DFT results

When ScTaRuIn (P4mm) is calculated with BEEF-vdW, the volume is 19.1 Å³/atom.
When BaSb (P63/mmc) is calculated with vdW-DF-cx, the volume is 42.2 Å³/atom.
When Pb3Ti2O5F4 (I4/mmm) (P = 4 GPa) is calculated with GGA-PBEsol, the volume is 12.3 Å³/atom.
We ran vdW-DF-cx on ZrTi3Si3Ge (Pm) and found that its volume is 15.8 Å³/atom.
When barium digermanide (I4/mmm) is calculated with r²SCAN, the volume is 25.9 Å³/atom. As measured, BaGe2 (I41/amd) has a volume of 27.93 Å³/atom (diffraction).
We ran GGA-PBEsol on MgBeZn2S4 (I-42m) and found that its volume is 18.6 Å³/atom.
We ran GGA-PBEsol on Ta2Cr (I4/mmm) (-0.5% uniaxial strain along [110]) and found that its volume is 15.5 Å³/atom.
When Ca2CoO3 (C2/m) is calculated with rigid-ion Morse (force field) (remark: not the ground state), the volume is 12.4 Å³/atom. As measured, Ca2CoO3 (Cm) has a volume of 19.71 Å³/atom (diffraction).
We ran rev-vdW-DF2 on Sn2PtSe6 (C2/m) (+1% equibiaxial strain in (001)) and found that its volume is 24.6 Å³/atom.
When Cr4PtPdNi2 (Cmmm) (P = 10 GPa) is calculated with PET-OMat-S (machine-learned potential), the volume is 11.8 Å³/atom.
When Nb2Fe3Mo (R-3m) is calculated with r2SCAN+rVV10, the volume is 13.5 Å³/atom.
When Ga5P4Sb (R3m) is calculated with GFN1-xTB (tight binding), the volume is 23.7 Å³/atom.
When MgPbSSe (P-6m2) is calculated with DFT-LDA, the volume is 22.3 Å³/atom.
We ran r²SCAN on CdCu7S5Se3 (P3m1) and found that its volume is 19.2 Å³/atom.
We ran HSE06+D3(BJ) on C10H12N2O8S2 (P-1) (P = 2 GPa) and found that its volume is 9.4 Å³/atom. Experimentally, C10H12N2O8S2 (P-1) at ambient pressure has a volume of 10.53 Å³/atom (diffraction).
When Hg2STe (R3m) is calculated with PET-OMAD-S (machine-learned potential), the volume is 29.9 Å³/atom.
We ran r²SCAN on cinnabar mercury telluride and found that its volume is 32.8 Å³/atom. In the lab, HgTe (F-43m) shows a volume of 33.70 Å³/atom (diffraction).
We ran GGA-PBEsol on Fe2Co3 (P3m1) and found that its volume is 10.7 Å³/atom.
When V6MnRu (P4/mmm) is calculated with r²SCAN, the volume is 12.8 Å³/atom.
When Nb3AlN2 (P63/mmc) (-3% equibiaxial strain in (0001)) is calculated with r²SCAN, the volume is 12.9 Å³/atom.
We ran PET-MAD-S 1.6 (machine-learned potential) on CaCd2P2 (P-3m1) (-2% biaxial strain in the (0001) plane) and found that its volume is 21.8 Å³/atom. When unstrained CaCd2P2 (P-3m1) is measured, the volume is 22.28 Å³/atom (diffraction).
When Nb2Co (P-3m1) is calculated with GGA-PBEsol, the volume is 15.0 Å³/atom.
When TiCu3 (Pm-3m) is calculated with HSE03 (remark: doubtful), the volume is 13.6 Å³/atom.
We ran GGA-PBEsol on MgZn5Te6 (P3m1) and found that its volume is 28.8 Å³/atom.